Experimentally, Cu2BaSiSe4 (P3221) has a band gap of 2.62 eV (powder). r2SCAN predicts that orthorhombic Cu2BaSiSe4 in I222 has a computed E_gap of 0.95 eV. PBEsol gives triclinic ordered AgGaS0.5Te1.5 in P1 (P1 atomic arrangement with 67% mixed pairs) a computed E_gap of 0.39 eV. As measured, unstrained ZnS (phase not stated) has a band gap of 3.67 eV. GW (G0W0 from r2SCAN) predicts that trigonal zinc sulfide in P3m1 ((10-10) biaxial strain, ε∥ = +2%, ε⊥ = 0) has a computed E_gap of 3.35 eV. mTASK predicts that Pd3Ge4 in C2/m has a computed E_gap of 0.00 eV. r2SCAN gives tetragonal Ga2Ag2Y in I4/mmm (under 7.5 GPa pressure) a computed E_gap of 0.00 eV. r2SCAN gives rhombohedral ordered Ba0.5Sr0.5ZrO3 in R3m (under 5 GPa pressure) a computed E_gap of 3.89 eV. v2-sregTM gives orthorhombic Ni4Zr3Si3Ge in Imm2 (-1% (001) biaxial strain) a computed E_gap of 0.00 eV. r2SCAN0 gives CsRbPtH4 in I-4m2 a computed E_gap of 4.43 eV.